Computed values

## Li$_{4}$CrO$_{5}$ (lithium chromium oxide) in #15
HSE06 results
calculated minimum direct band gap: 2.62 eV

## X1-Lu$_{2}$SiO$_{5}$
HSE06 results
calculated minimum direct band gap: 6.71 eV
experimental value: Lu2SiO5 (C2/c): optical gap = 6.6 eV (8 K)

## RuTeSe in #198
HSEsol results
calculated minimum direct band gap: 1.41 eV
mass density: 8.91 g/cc
signed distance to the hull of all other phases (positive above): 14 meV atom⁻¹

## NiGa$_{2}$O$_{4}$ (nickel gallium oxide) in #74
HSE06 results
calculated minimum direct band gap: 3.12 eV
mass density: 6.17 g/cc
signed distance to the hull of all other phases (positive above): 5 meV atom⁻¹
experimental value: NiGa2O4 (alloy, Fd-3m): band gap = 3.8 eV (film, spectroscopic ellipsometry)

## La$_{2}$W$_{2}$O$_{9}$ (lanthanum tungsten oxide) in #2
HSE06 results
calculated minimum direct band gap: 4.48 eV
calculated E$_{gap}$ with SO coupling: 4.46 eV

## PbCl2 in Fm-3m
HSE06 results
calculated minimum direct band gap: 5.14 eV
experimental value: PbCl2 (Pnma): band gap = 4.86 eV (probably a direct gap, at an unstated temperature, from optical spectra, on microcrystals embedded in NaCl)

## post-titanite CaGe$_{2}$O$_{5}$
HSE06 results
calculated minimum direct band gap: 4.89 eV
mass density: 5.07 g/cc
signed distance to the hull of all other phases (positive above): 5 meV atom⁻¹
experimental value: CaGe2O5 (phase not stated): density = 4.86 g/cm³

## MnCr$_{2}$O$_{8}$ (manganese chromium oxide) in #12
HSE06 results
calculated minimum direct band gap: 2.70 eV

## CsCl-type TlI in Pm-3m
HSE06 results
calculated minimum direct band gap: 2.57 eV
calculated E$_{gap}$ with SO coupling: 1.27 eV
experimental value: TlI (Cmcm): band gap = 2.8 eV

## CuNi$_{2}$O$_{4}$ (copper nickel oxide) in #141
HSE06 results
calculated minimum direct band gap: 1.98 eV
mass density: 6.00 g/cc
signed distance to the hull of all other phases (positive above): 108 meV atom⁻¹

## Na2Ti3O7 in P21/m
HSE06 results
calculated minimum direct band gap: 4.84 eV
experimental value: optical gap = 3.7 eV (pristine, undoped, UV-vis diffuse reflectance)

## Tl2TiGe3O9 in P63/m
HSE06 results
calculated minimum direct band gap: 4.13 eV
calculated E$_{gap}$ with SO coupling: 4.02 eV
mass density: 6.11 g/cc
signed distance to the hull of all other phases (positive above): -2 meV atom⁻¹